BaSnO3 (Pm-3m): calculated and measured properties

### Lattice thermal conductivity at 300 K
| source | value | notes |
|---|---|---|
| Boltzmann equation in PET-MAD, on a structure that the potential relaxed and DFT didn't, by the Boltzmann equation in a learned potential | 8.98 W/(m K) | calculated |
| lab | 13.2 W/(m K) | thermal conductivity, single crystal, 300 K, 3-omega |
| lab | 9.7 W/(m K) | thermal conductivity, cubic, ceramic, 298 K, about 95% dense, laser flash |